First-principles data

Calculations on PbSi3C4 in P3m1 with DFT-PBEsol yield a volume of 12.1 Å³/atom.

With DFT-PBEsol, we obtain for B2NAs in P-4m2 a calculated gap between filled and empty levels of 0.000 eV.

Calculations on the (010) surface of Ni2PAs in C2/m (5.2 Å film) with RPBE yield a density of states within about 0.2 eV of the Fermi level of 0.673 states/eV per atom.

With optB88-vdW, we obtain for a (110)-oriented surface of IrRhAl2 in P4/mmm (film thickness 8.4 Å) a density of states within about 0.2 eV of the Fermi level of 0.432 states/eV per atom.

Calculations on a neutral interstitial hydrogen atom (H_i) in GeSi11 in Pmm2 (simulation box of 24 atoms) with DFT-HSE06 (remark: doubtful) yield a net spin moment of the cell of 0.000 μB and a largest spin moment on one atom of 0.000 μB.

With RPBE, we obtain for W2MoSi6 in C222 (remark: doubtful: it includes the strain energy of another functional's geometry) an energy of formation of -0.30 eV/atom.

Calculations on a (010)-oriented surface of TiTaAl4 in Amm2 (film thickness 7.9 Å) with r2SCAN+SOC yield a work function of 4.37 eV.

Calculations on L10 CoPt with DFT-PBE yield a density of states within about 0.2 eV of the Fermi level of 1.063 states/eV per atom, a mean Fermi velocity of 4.008 10⁵ m/s, a spin polarisation near the Fermi level of -62.20 % and a largest spin moment on one atom of 1.879 μB. As measured, it has an ordered moment of 1.7 μB (for Co, on a powder).

Calculations on silicon on the phosphorus site (Si_P) in B2NP in P3m1 (substituted fraction x = 1/9) with optB88-vdW (remark: doubtful: it includes the strain energy of another functional's geometry) yield a substitution energy of 1.71 eV.

Calculations on RuVCN in P3m1 with DFT-PBEsol yield a density of states within about 0.4 eV of the Fermi level of 0.541 states/eV per atom.

Calculations on SrCaBr2Cl2 in R3m with DFT-PBE yield a mean electron mass of 0.34 m_e.

Calculations on a free-standing 2D crystal of GaS in P63mc (3 layers thick) with DFT (LDA) yield a cleavage energy of 0.17 J/m2.

Calculations on a neutral vacant iridium site (Va_Ir) in LaIrSi3 in I4mm (pure-element reservoirs, 25-atom supercell) with rSCAN (remark: doubtful: it includes the strain energy of another functional's geometry) yield a defect formation energy of 4.00 eV.

Calculations on In2AlP3 in Cc with DFT-r2SCAN yield a shortest distance between two atoms of 2.358 Å.

With PBE+D3(BJ), we obtain for a sheet of Janus PtSSe in P3m1 (4 layers) a cleavage energy of 0.75 J/m2.

With HSE06@PBE, we obtain for NaSb3F10 in P63 a calculated widest gap near the Fermi level of 6.323 eV and a calculated gap between filled and empty levels of 6.323 eV. Experimentally, it has a band gap of 5.0 eV.